First-principles data

r²SCAN run on Ta₅Cr₄Ni (No. 123) finished: calculated band gap = 0.0 eV
PBEsol+U run on U₃O₈ (No. 65), biaxial ε_∥ = +0.75%, (010) plane (remark: doubtful) finished: calculated band gap = 0.0 eV [measured: U3O8 (Amm2): band gap 1.89 eV (film, UV-vis spectroscopy)]
HLE17 run on MgSb2O6 (P-421m) finished: calculated band gap = 0.3 eV [measured: MgSb2O6 (P42/mnm): band gap 4.05 eV (powder, UV-vis diffuse reflectance)]
mBJ run on PbSe (No. 136), cell parameters taken from HgSe finished: calculated band gap = 0.2 eV [measured: unstrained PbSe (NaCl type, Fm-3m): band gap 0.26 eV (at L)]
HSE run on AgGaClBr₃ (No. 1) finished: calculated band gap = 4.2 eV
HSE run on BaSrHfS₄ (No. 65), biaxial ε_∥ = +1%, (001) plane finished: calculated band gap = 1.6 eV
MVS run on Sb₂S₃ (No. 167) finished: calculated band gap = 1.5 eV [measured: Sb2S3 (orthorhombic): band gap 1.7 eV (0 K, approximate)]
M05-2X run on SnPtSe₄ (No. 12) finished: calculated band gap = 3.0 eV
HSE06+D3(BJ) run on Mo₂Re₂S₇Se (No. 156), 0.5 GPa finished: calculated band gap = 0.0 eV
LDA (VWN) run on PuOs2 (Fd-3m) finished: calculated band gap = 0.0 eV
r²SCAN run on Rh (No. 166), 6 GPa finished: calculated band gap = 0.0 eV [measured: Rh (Fm-3m) at ambient pressure: band gap 0 eV (a metal, no gap)]
rMS-RPBEl run on Ti₂SiMoC₄ (No. 156), -3% equibiaxial strain in (0001), other strain components zero finished: calculated band gap = 0.0 eV
WC run on Nb₃W (No. 71) finished: calculated band gap = 0.0 eV
HSE run on Ti₂VMoC₄ (No. 12) finished: calculated band gap = 0.0 eV
PBE0 run on HfMnIrSn (No. 216) finished: calculated band gap = 2.0 eV
WC run on Pb₃SnSe₃Te (No. 38) finished: calculated band gap = 0.0 eV
AM05 run on Pd₄Mg₃Al (No. 123), P4/mmm-ordered, unlike-pair fraction 50% finished: calculated band gap = 0.0 eV
AM05 run on Ni7Ge (Pmm2) finished: calculated band gap = 0.0 eV
GW (G0W0 from r2SCAN) run on Ga₆Al₂Se₅S₃ (No. 156) finished: calculated band gap = 2.1 eV
GGA-PBEsol run on CaGe₂P₂ (No. 166), biaxial ε_∥ = -0.8%, (0001) plane finished: calculated band gap = 0.0 eV
AM05 run on Mn2B (I4/mcm), -3% uniaxial strain along [100] finished: calculated band gap = 0.0 eV [measured: unstrained Mn2B (phase not stated): band gap 0 eV (a metal, no gap)]
HSE run on Cs₂Rb₂TeSe (No. 39) finished: calculated band gap = 2.6 eV
GW (G0W0 from r2SCAN) run on LaNaSeSO₈ (No. 156), cell parameters taken from LaAgSeSO₈ finished: calculated band gap = 7.6 eV
r²SCAN run on BaSrP2F10 (Imm2) finished: calculated band gap = 4.6 eV
HSE run on Ba4YSbSe8 (Cmmm) finished: calculated band gap = 0.3 eV
HSE run on PbHg₂ZnSe₄ (No. 160), cell parameters taken from PbHg₂ZnS₄ finished: calculated band gap = 1.3 eV
r2SCAN+D3(BJ) run on CN2OSe2 (P212121), at 4 GPa finished: calculated band gap = 0.7 eV
OFR2 run on SrPd2GaAl (I-4m2) finished: calculated band gap = 0.0 eV
HSE run on Li₂MnCl₄ (No. 121), biaxial ε_∥ = +0.8%, (001) plane finished: calculated band gap = 5.7 eV
GAM run on Sc₂ZnAl (No. 123) finished: calculated band gap = 0.0 eV
MS1 run on Cs₂AgBr₇ (No. 139) finished: calculated band gap = 1.1 eV
r²SCAN run on ScAl₄N₅ (No. 71), -3.6% equibiaxial strain in (001), other strain components zero finished: calculated band gap = 1.9 eV [measured: Sc0.20Al0.80N (wurtzite, P63mc): band gap 5.4 eV (film, optical absorption)]